Simulation summary

Crystal & Symmetry & Functional & Formation energy per atom [eV atom⁻¹] & observed \\
\hline
TaMo2B4 & Immm, no. 71 & r²SCAN & -0.60 & - \\
spinel Co2GeO4 & - & r2SCAN+U & -1.59 & - \\
Na2P3 & C2/m, no. 12 & r2SCAN+rVV10 & -0.42 & - \\
LiSr2AuP2 & P-6m2, no. 187 & r2SCAN+rVV10 & -1.05 & - \\
CsLa2I5 & I4/mcm, no. 140 & HSE06+D3 & -1.65 & - \\
CsOsO3 & P6_3/mmc, no. 194 & r²SCAN & -1.42 & - \\
Ca6MgCu2 & Immm & r²SCAN & -0.05 & - \\
MgMnNiGa & F-43m & r²SCAN & -0.19 & - \\
MgInPTe & I2_12_12_1, no. 24 & HSEsol & -0.58 & - \\
Li2SiO3 & Cmc21 & r2SCAN+rVV10 & -2.77 & formation enthalpy = -1648.1 kJ/mol (298 K) \\
cotunnite (PbCl2) & Pnma, no. 62 & r2SCAN+rVV10 & -1.46 & formation enthalpy = -359.5 kJ/mol (at 298 K) \\
P2TeO7 & P1 & r²SCAN & -1.89 & P2TeO7 (phase not stated): formation enthalpy = -1925.9 kJ/mol, or -1.9961 eV/atom (298 K) \\
AsF3 & P31c, no. 159 & r2SCAN+D4 & -2.26 & - \\
ZnGaSbTe & R3m, no. 160 & r2SCAN+rVV10 & -0.35 & - \\
HfVO3 & R3c, no. 161 & r2SCAN+U & -3.16 & - \\
Li7Pt2 & P-3m1 & r²SCAN & -0.38 & - \\